Calculated properties

MACE-MPA-0 (machine-learned potential) run on Nb3B2 (niobium boride) in P4/mbm, tetragonal finished: V/N = 12.8 A^3/atom
MACE-MPA-0 (machine-learned potential) run on SrIrRhSe6 in P312 finished: bulk modulus K = 56 GPa
PET-MAD-S 1.6 (machine-learned potential) run on Nb3Mo in Fm-3m (remark: without LO-TO splitting) finished: highest-frequency Γ mode without LO–TO splitting = 203 cm⁻¹
BEEF-vdW run on ZrSe2 in R-3m, -0.75% biaxial strain in the (0001) plane finished: E_strain = 1.184 meV per atom, mean in-plane stress σ∥ (positive = tensile) = -0.867 GPa
DFT-r2SCAN run on ScAgOSe in P4/nmm finished: computed direct band gap = 1.524 eV
HISS run on SnIn2STe2 in P3m1, trigonal finished: V/N = 29.2 A^3/atom
HISS run on PtTe (platinum telluride) in P63/mmc, hexagonal finished: mean density of states in a window of roughly ±0.2 eV centred on EF = 0.447 states/eV per atom, average Fermi velocity = 7.113 10⁵ m/s
DFT-HSE06 run on ZnCdSSe in Cm, at 1 GPa finished: computed energy band gap = 2.17 eV; vs measured: Cd0.5Zn0.5S0.5Se0.5 (wurtzite, P63mc): band gap = 2.43 eV (film, 300 K, optical transmission)
DFT-r2SCAN run on ordered Cd0.4Zn0.6 in P-3m1, trigonal finished: V/N = 19.1 A^3/atom
GW (G0W0@PBE) run on tetragonal scheelite bismuth vanadium tetraoxide in I41/a, tetragonal finished: computed energy band gap = 3.37 eV
TM run on 1T-tantalum disulphide, ε_biax = +1.2% in the (0001) plane finished: mean density of states in a window of roughly ±0.2 eV centred on EF = 0.562 states/eV per atom, average Fermi velocity = 4.884 10⁵ m/s
r²SCAN+rVV10 run on Y2AgF8 (yttrium silver fluoride) in C2/m, monoclinic, at the lattice parameters of La2AgF8 finished: mean density of states in a window of roughly ±0.4 eV centred on EF = 0.224 states/eV per atom
B3LYP run on Mg3Cd2HgTe6 (magnesium cadmium mercury telluride) in P3m1, trigonal finished: computed energy band gap = 1.72 eV
DFT (LDA) run on KAg2VO4 (potassium silver vanadium oxide) in I-42m, tetragonal, P = 2.5 GPa (remark: doubtful) finished: mean clamped-ion dielectric constant = 5.490, n∞ (orientational average) = 2.343
DFT (LDA) run on NaMgSb (sodium magnesium antimonide) in F-43m, cubic finished: computed direct band gap = 1.219 eV
rSCAN run on Mg3HgZn2Te6 (magnesium mercury zinc telluride) in P3m1, trigonal finished: computed energy band gap = 1.11 eV
DFT-PBEsol run on SnHfO3 (tin hafnium oxide) in P21/m, monoclinic finished: mh* (harmonic average over directions) = 1.021 m_0, Hill shear modulus = 54.77 GPa, Young's modulus (Voigt–Reuss–Hill average) = 136.9 GPa, Poisson's ratio (Hill) = 0.250, polycrystalline longitudinal elastic wave velocity vl = 4.521 km s⁻¹
PET-OMat-S (machine-learned potential) run on Hf2IrPd in Fm-3m, on the lattice of Hf2MnPd finished: lowest zone-center optical phonon frequency (negative if imaginary) = 59.46 cm⁻¹
DFT-r2SCAN run on ZnSr2O2Br2 in C2/m, monoclinic finished: V/N = 22.0 A^3/atom
BLYP run on Ti-Au compound TiAu5 in Cmmm, orthorhombic, P = 15 GPa finished: magnetic moment = 0.13 μB per atom
DFT-PBEsol run on SnPbSSe in R3m, rhombohedral, +1.6% strain along the [1-100] axis, no transverse cell relaxation finished: lowest zone-center optical phonon frequency (negative if imaginary) = 11.50 cm⁻¹
PET-MAD-S 1.6 (machine-learned potential) run on Ti-Au compound TiAu2 in P4/nmm, tetragonal finished: enthalpy of formation = -0.32 eV atom⁻¹
DFT (LDA) run on MoRu2Si (molybdenum ruthenium silicide) in P4/mmm, tetragonal finished: mean density of states in a window of roughly ±0.2 eV centred on EF = 0.588 states/eV per atom, average Fermi velocity = 5.283 10⁵ m/s, Hill shear modulus = 152.1 GPa, Young's modulus (Voigt–Reuss–Hill average) = 392.2 GPa, c11 = 549.9 GPa, c12 = 143.9 GPa
DFT-PBEsol run on CsRbCdMg2O4 in Cm (remark: doubtful) finished: mh* (harmonic average over directions) = 2.298 m_0